{"formula": "SrRu2Sb2", "sg": "I4/mmm", "xc": "DFT (PBEsol)", "calculated energy gap [eV]": 0.00}
{"formula": "tetragonal Cu2O2S", "sg": "No. 82", "xc": "DFT (r2SCAN)", "calculated energy gap [eV]": 1.42}
{"formula": "monoclinic C2CaN2S2", "sg": "No. 15", "xc": "hybrid DFT (HSE06)", "calculated energy gap [eV]": 4.63}
{"formula": "cubic potassium magnesium rhodium fluoride (KMgRhF6)", "sg": "No. 216", "xc": "rev-vdW-DF2", "calculated energy gap [eV]": 1.56}
{"formula": "monoclinic hafnium molybdenum oxide (HfMoO4)", "sg": "No. 12", "case": "NSP calculation", "xc": "r2SCAN+rVV10", "calculated energy gap [eV]": 0.00}
{"formula": "monoclinic magnesium tungsten oxide (MgWO4)", "sg": "No. 12", "xc": "an optimally tuned hybrid with spin-orbit coupling", "calculated energy gap [eV]": 6.18, "observed": "MgWO4 (wolframite, P2/c): band gap 4.06 eV (direct, optical absorption)"}
{"formula": "trigonal Al2CF2", "sg": "No. 156", "xc": "hybrid DFT (HSE06)", "calculated energy gap [eV]": 1.84}
{"formula": "monoclinic BrClNbS2", "sg": "No. 8", "xc": "r2SCAN+D4", "calculated energy gap [eV]": 1.35}
{"formula": "monoclinic BiNa2S4Sb", "sg": "No. 10", "xc": "hybrid DFT (HSE06)", "calculated energy gap [eV]": 1.65}
{"formula": "monoclinic promethium tantalum oxide (PmTaO4)", "sg": "No. 14", "xc": "hybrid DFT (HSE06)", "remark": "4f levels left out", "calculated energy gap [eV]": 5.25}
{"formula": "monoclinic Cl2FGeRb", "sg": "No. 8", "xc": "hybrid DFT (HSE06)", "calculated energy gap [eV]": 3.90}
{"formula": "tetragonal sodium uranium oxide (Na4UO5)", "sg": "No. 87", "xc": "hybrid DFT (HSE06)", "calculated energy gap [eV]": 4.10}
{"formula": "tetragonal Ca8H2OSb4", "sg": "No. 139", "xc": "hybrid DFT (HSE06)", "calculated energy gap [eV]": 1.41}
{"formula": "Na2Zn3As2Te", "sg": "P63mc", "xc": "DD-r2SCANH with spin-orbit coupling", "calculated energy gap [eV]": 1.39}
{"formula": "GeIBr", "sg": "Pnma", "xc": "hybrid DFT (HSE06)", "calculated energy gap [eV]": 2.71}
{"formula": "orthorhombic GeRb2Se4Sr", "sg": "No. 18", "xc": "hybrid DFT (HSE06)", "calculated energy gap [eV]": 2.70}
{"formula": "In2Ni3Se2 shandite", "xc": "hybrid DFT (HSE06)", "calculated energy gap [eV]": 0.00}
{"formula": "monoclinic aluminum tantalum oxide (AlTaO4)", "sg": "No. 12", "xc": "DD-r2SCANH with spin-orbit coupling", "calculated energy gap [eV]": 7.10}
{"formula": "orthorhombic Cd2ISb", "sg": "No. 33", "xc": "DD-r2SCANH with spin-orbit coupling", "calculated energy gap [eV]": 1.70}
{"formula": "TiNF", "sg": "I41md", "xc": "r2SCAN+rVV10", "calculated energy gap [eV]": 2.01}
{"formula": "KBi2ScO6", "sg": "R3", "xc": "hybrid DFT (HSE06)", "calculated energy gap [eV]": 3.02}
{"formula": "monoclinic lead iodide (PbI2)", "sg": "No. 12", "xc": "hybrid DFT (HSE06)", "calculated energy gap [eV]": 2.92, "observed": "PbI2 (P-3m1): band gap 2.3 eV"}
{"formula": "rhombohedral AsGeK", "sg": "No. 160", "xc": "HSE06+D3", "calculated energy gap [eV]": 1.17}
{"formula": "tetragonal F7PSr", "sg": "No. 90", "xc": "hybrid DFT (HSE06)", "calculated energy gap [eV]": 9.75}
{"formula": "hexagonal BiClTe", "sg": "No. 186", "xc": "hybrid DFT (HSE06)", "calculated energy gap [eV]": 1.83, "observed": "band gap 0.77 eV (an absorption edge that doping may raise slightly, at 5 K, by infrared transmission, on thin flakes)"}
{"formula": "monoclinic Bi2ClInS4", "sg": "No. 12", "xc": "hybrid DFT (HSE06)", "calculated energy gap [eV]": 2.42}
{"formula": "Ho2O7Zr2 pyrochlore", "xc": "DFT (r2SCAN)", "remark": "4f levels left out", "calculated energy gap [eV]": 3.17}
{"formula": "orthorhombic tin telluride (SnTe)", "sg": "No. 63", "xc": "hybrid DFT (HSE06)", "calculated energy gap [eV]": 0.21, "observed": "SnTe (NaCl type, Fm-3m): band gap 0.18 eV (300 K)"}
{"formula": "monoclinic BeBrN3", "sg": "No. 15", "xc": "r2SCAN+rVV10", "calculated energy gap [eV]": 4.15}
{"formula": "tetragonal mercury indium aluminum telluride (HgInAlTe4)", "sg": "No. 82", "xc": "hybrid DFT (HSE06)", "calculated energy gap [eV]": 1.50}
{"formula": "LaN2OTa perovskite", "sg": "No. 74", "xc": "hybrid DFT (HSE06)", "calculated energy gap [eV]": 1.35, "observed": "LaN2OTa (monoclinic perovskite, C2/m): band gap 1.95 eV (powder, UV-vis diffuse reflectance)"}
{"formula": "monoclinic Ge2Li7O10V", "sg": "No. 8", "xc": "DD-r2SCANH with spin-orbit coupling", "calculated energy gap [eV]": 7.75}